Simulation summary

When RhAs (rhodium arsenide) [Pnma, orthorhombic] is calculated with HISS+SOC, the V/N is 15.1 A^3/atom. When it is measured, the volume is 15.09 Å³/atom (diffraction).
When LaRhP (lanthanum rhodium phosphide) [P6₃/mmc, hexagonal] is calculated with r²SCAN (remark: doubtful: the average over energy may be far from the value at the Fermi level itself, and can even change the other way), the density of electronic states g(E) within roughly 0.2 eV on either side of the Fermi level is 0.822 states/eV per atom.